According to PBEsol, cadmium monosulfide (CdS) (P4_2/mnm) (-1.2% uniaxial deformation along [110]) (remark: without LO-TO splitting) has a highest zone-center phonon frequency of 313 cm-1. Experiment gives CdS (F-43m) a highest zone-centre phonon of 246 cm⁻¹ (film, 4.1 nm, 100 K, in situ resonant Raman).

At the rVV10 level, Sn2Ge3SeTe4 (R3m) (-2.4% biaxial strain in the (11-20) plane, other dimensions held) (remark: without LO-TO splitting) shows a highest zone-center phonon frequency of 167 cm-1.

According to MACE-MPA-0 (machine-learned potential), Ba2Cu3Ga (Pmm2) (remark: without LO-TO splitting) has a highest zone-center phonon frequency of 154 cm-1.

At the r2SCAN level, KAgC2 (P4_2/mmc) (remark: without LO-TO splitting) shows a highest zone-center phonon frequency of 2035 cm-1. In experiments on KAgC2 (P4/mmm), the highest zone-centre phonon is 1963 cm⁻¹ (Raman).